Computed values

La4Cr4SeS (C2/m)
functional: r²SCAN
remark: not the ground state; doubtful
volume per atom: 23.4 Å³/atom

Nb2Ni (I4/mcm)
functional: GGA-PBEsol
volume per atom: 15.2 Å³/atom

HfPdCuSn (F-43m)
functional: HSE
volume per atom: 17.1 Å³/atom

CaLaSi2 (Cmcm)
functional: GGA-PBEsol
volume per atom: 24.0 Å³/atom

Li2RaPbSe4 (I-42m)
functional: HISS
volume per atom: 28.5 Å³/atom

strontium pyroantimonate weberite
functional: r²SCAN
volume per atom: 13.6 Å³/atom

PbZrO3 (P21/m), at 8 GPa
functional: r²SCAN
volume per atom: 13.1 Å³/atom
measured: PbZrO3 (Pbam) at ambient pressure: volume = 14.27 Å³/atom (100 K, diffraction)

Y3ZrTi2N6 (C2/m)
functional: HSE
volume per atom: 12.1 Å³/atom

ordered Ti0.5Zr0.5 (Pmma)
functional: EAM (force field)
volume per atom: 20.2 Å³/atom

GaAl2P2As (I-4m2)
functional: mBEEF
volume per atom: 21.2 Å³/atom

ordered Bi2Te0.75S2.25 (Pm)
functional: HSE06+D3(BJ)
volume per atom: 25.8 Å³/atom

Sc3RuAg2 (P4/mmm), +1% [001] uniaxial strain
functional: HSEsol
volume per atom: 18.4 Å³/atom

delta-AuSn (P63/mmc)
functional: OFR2
volume per atom: 22.5 Å³/atom
measured: volume = 22.35 Å³/atom (diffraction)

WNi3Mg2 (P4/mmm)
functional: HSE
volume per atom: 13.3 Å³/atom

TiNbV2N4 (P3m1)
functional: HSE
volume per atom: 10.7 Å³/atom

TiW3 (P2/m)
functional: MACE-MPA-0 (machine-learned potential)
volume per atom: 16.0 Å³/atom

metacinnabar (mercury sulfide), (001) in-plane biaxial strain of +2%
functional: LDA+SOC
volume per atom: 24.4 Å³/atom
measured: unstrained HgS (F-43m): volume = 25.05 Å³/atom (diffraction)

Y2ZrScSn4 (Cm)
functional: HSE
volume per atom: 25.2 Å³/atom

Y2CuPd (Fm-3m)
functional: r²SCAN
volume per atom: 21.1 Å³/atom

Ru6Zn4SiGe (C2/m)
functional: HSEsol
volume per atom: 12.9 Å³/atom

zirconium nitride (P-62m)
functional: LDA
volume per atom: 12.6 Å³/atom
measured: ZrN (Fm-3m): volume = 11.99 Å³/atom (diffraction)

SiSO (I212121)
functional: PET-OMAD-S (machine-learned potential)
volume per atom: 18.3 Å³/atom

Tl3Ga3SeS2Te3 (P1)
functional: r²SCAN+D3(BJ)
volume per atom: 29.5 Å³/atom

ScZr2Si (I-4m2)
functional: GGA-PBEsol
volume per atom: 19.3 Å³/atom